Simulation summary

- ordered Sn0.1Si0.4Ge0.5 (R3m): MACE-MPA-0 (machine-learned potential) (remark: without LO-TO splitting) highest-frequency Γ mode without LO–TO splitting 317 cm-1
- TaWMo2Si8 (I-4m2), +3% biaxial strain in the (001) plane: PBE (remark: doubtful: the average over energy may be far from the value at the Fermi level itself, and can even change the other way) density of states within about 0.4 eV of the Fermi energy 0.258 states/eV per atom
- LiMg (P-6m2), using the LiCd cell parameters: r2SCAN density of states within about 0.2 eV of the Fermi energy 0.451 states/eV per atom, mean Fermi velocity ⟨v_F⟩ 8.690 10⁵ m/s
- ordered Hg0.6Zn0.2Cd0.2Se0.2Te0.8 (Cm), +1.6% (010) biaxial strain: Stillinger-Weber (force field) E_strained − E_unstrained 3.736 meV per atom, mean biaxial stress (tension positive) 1.174 GPa
- Pb3HfTi2O9 (Cmmm), under 4 GPa: r2SCAN mean atomic volume 12.6 Å³/atom
- ordered In0.4Ga0.6P (R3m): PBEsol mean atomic volume 22.2 Å³/atom
- NiSi (F-43m), under 12 GPa: PBEsol mean atomic volume 15.0 Å³/atom; vs experiment: NiSi (Pnma) at ambient pressure: volume = 12.15 Å³/atom (diffraction)
- HfTa3O8 (Cmmm): MACE-MPA-0 (machine-learned potential) formation energy -2.81 eV per atom
- NiFe2 (Fm-3m): PBEsol wavenumber of the lowest-lying optical phonon at the Brillouin zone centre (negative if imaginary) 199.3 cm-1
- zinc blende GaN, +1.5% (001) biaxial strain: HSE06@PBE calculated smallest direct gap 2.556 eV; vs experiment: unstrained GaN (zincblende, F-43m): band gap = 3.28 eV
- half-Heusler MgCuBi (F-43m): PET-OMAD-S (machine-learned potential) mean atomic volume 21.2 Å³/atom
- Mg2HfGeO6 (R3): mBJ electron effective mass 0.60 m0